V2O3F3 [P1]
functional: r2SCAN+U
B/G ratio: 0.64
longitudinal elastic wave velocity (vl): 5.05 km s⁻¹
transverse speed of sound: 3.59 km s⁻¹
average sound speed v_avg: 3.89 km s⁻¹
θ_Debye: 499 K
minimum lattice thermal conductivity: 1.3 W/(m·K)

SrIrAl4 [Pmma]
functional: r2SCAN
mean Bader effective charge QB of Sr: 1.30 e
mean Bader effective charge QB of Ir: -5.18 e
mean Bader effective charge QB of Al: 0.97 e

IrSbS [P2_1/c]
functional: r2SCAN
cell volume per atom: 19 Å³ per atom
experiment: IrSbS (Pca21): volume 18.23 Å³/atom (diffraction)

La2NSe [R3m]
functional: r2SCAN
Se 4p orbital occupancy per atom: 4.5
DOS-weighted average of E − EF over occupied Se 4p states: -3.43 eV

Sr16Ti8O31 [P-1]
functional: r2SCAN+U
μ0M: 0.030 T

Cu2CdSiTe2Se2 [Fmm2]
functional: r2SCAN+rVV10
hole effective mass along the a axis: 0.26 m_0
hole effective mass along the c axis: 0.77 m_0
effective hole mass parallel to b: 3.7 m_0

SrMn6O11 [Cmc2_1]
functional: r2SCAN+U shifted to the HSE06 gap
calculated absorption onset energy minus bandgap: 0.03 eV
photon energy hν at the 10 per micron onset of direct absorption: 2.03 eV
direct optical absorption coefficient α at λ = 589 nm: 19 per μm
ideal PCE at 0.5 μm absorber thickness (direct transitions only): 28.9 %

orthorhombic palladium disulfide
functional: r2SCAN+rVV10 shifted to the HSE06 gap
refractive index along the a axis at 589 nm: 4.98
index of refraction along b at a wavelength of 589 nm: 4.67
refractive index nc at 589 nm: 3.21

Mg3Ni6Si2 [Im-3m]
functional: r2SCAN
plasma frequency ωp: 4.02 eV
root mean square (RMS) electron velocity on the Fermi surface: 4.22 ×10⁵ m/s
product of resistivity and mean free path: 14.0 ×10⁻¹⁶ Ω m²

Zr2MoIr [P4/mmm]
functional: r2SCAN
CIE L*: 79
CIELAB a*: 0.00
CIELAB b*: -1
C* (CIELAB color): 1

NpP2S6 [P4_2/m]
functional: r2SCAN+rVV10
conduction-band effective mass parallel to the ab plane: 4.7 m_0
me* along c: 33 m_0

Na2CrV2Se6 [C2/m]
functional: r2SCAN
electronic density of states at the Fermi level N(EF): 0.28 per eV per atom

Ta6NiRu5 [Immm]
functional: r2SCAN
ρλ figure of merit along the worst transport axis: 12.7 ×10⁻¹⁶ Ω m²

LiGdTe2 [R-3m]
functional: HSE06
calculated minimum direct energy gap: 1.79 eV
bandgap calculated with spin–orbit coupling (SOC): 1.24 eV

Ag8TeCl6 [R-3]
functional: r2SCAN
convex hull distance ΔE_hull: 31 meV/atom
E_coh: 2.71 eV/atom
volumetric mass density: 5.81 g/cm³
E_form (SOC): -0.502 eV/atom

PtCuZn3 [C2/c]
functional: r2SCAN
unscreened Drude plasma frequency ħω_p: 6.92 eV
smallest principal Drude plasma energy ħω_p: 6.26 eV
energy of the lowest-lying plasmon: 15.11 eV
−Re(ε)/Im(ε) at a wavelength of 633 nm: 1.0
solar absorptance αs (opaque): 27 %
T_lum (film thickness 10 nm): 34 %